At the r2SCAN+rVV10+SOC level, La3Ni2S6 (space group I4/mmm) shows a volume of 21.7 Å³ per atom.

According to PET-OMAD-S (machine-learned potential), Sb4As2SeS2 (space group #2) (P-1 ordered phase) has a volume of 26.1 Å³ per atom.

As measured, unstrained LaGa2 (P6/mmm) has a volume of 23.72 Å³/atom (293 K, diffraction). According to HSE06, LaGa2 (space group #191) (uniaxial strain ε = +1% along [1-100]) has a volume of 24.1 Å³ per atom.

According to r2SCAN+D3(BJ), SeOH2 (space group Pca21) has a volume of 12.2 Å³ per atom.

According to r2SCAN, Cr2Co (space group #227) (remark: doubtful: a missing or small moment may come from starting with too little spin, or none) has a volume of 11.1 Å³ per atom.

At the rev-vdW-DF2 level, W2Mo2S5Te3 (space group #156) (uniaxial strain ε = -0.8% along [11-20]) shows a volume of 20.3 Å³ per atom.

At the PET-OMat-S (machine-learned potential) level, AuNiF6 (space group #143) shows a volume of 13.9 Å³ per atom.

According to LDA, MgRuCo2C (space group #123) (biaxially strained by -1.5% in the (001) plane) has a volume of 10.7 Å³ per atom.

At the r2SCAN level, AgGa6Sn (space group #123) shows a volume of 19.0 Å³ per atom.

At the PET-OMat-S (machine-learned potential) level, In2B2PSb3 (space group #115) shows a volume of 24.3 Å³ per atom.

In the lab, unstrained Cu2HgGeS4 (I-42m) shows a volume of 19.84 Å³/atom (diffraction). At the r2SCAN level, stannite Cu2HgGeS4 (space group #121) (uniaxial strain ε = -1% along [100]) shows a volume of 19.9 Å³ per atom.

As measured, Sr2LuRuO6 (P21/c) has a volume of 13.36 Å³/atom (diffraction). According to SevenNet-l3i5 (machine-learned potential), Sr2LuRuO6 (space group P4/mmm) (remark: not the ground state) has a volume of 13.9 Å³ per atom.

At the r2SCAN level, K3Tl2Br5 (space group #139) shows a volume of 36.6 Å³ per atom.

At the SCAN level, SrPd3Cu2 (space group #191) shows a volume of 17.3 Å³ per atom.

At the HSE12+SOC level, LiVPtCd (space group #216) shows a volume of 14.8 Å³ per atom.

In experiments on unstrained CuAlS2 (I-42d), the volume is 18.57 Å³/atom (diffraction). According to r2SCAN, chalcopyrite CuAlS2 (space group I-42d) (+2% biaxial strain in the (110) plane) has a volume of 18.8 Å³ per atom.

At the MACE-MPA-0 (machine-learned potential) level, SrHg2InBi (space group #12) (biaxially strained by -1% in the (010) plane) shows a volume of 30.2 Å³ per atom.

At the r2SCAN+D3(BJ) level, W2SnS6 (space group #156) (biaxially strained by -3% in the (0001) plane) shows a volume of 18.5 Å³ per atom.

At the r2SCAN-L level, CaMgPt4 (space group F-43m) shows a volume of 18.3 Å³ per atom.

At the HSE06 level, SrS3 (space group #41) shows a volume of 25.4 Å³ per atom.

According to SevenNet-0 (machine-learned potential), CrMnPt6 (space group #123) (biaxially strained by -1% in the (110) plane) has a volume of 15.2 Å³ per atom.

At the PBEsol level, BaIr2Cd5 (space group #71) shows a volume of 22.3 Å³ per atom.

At the r2SCAN level, Hg4Zn3Te7 (space group R3m) (R3m order with 43% unlike pairs) shows a volume of 32.5 Å³ per atom.

According to r2SCAN, Sr2NiSi3 (space group P-62m) has a volume of 22.0 Å³ per atom.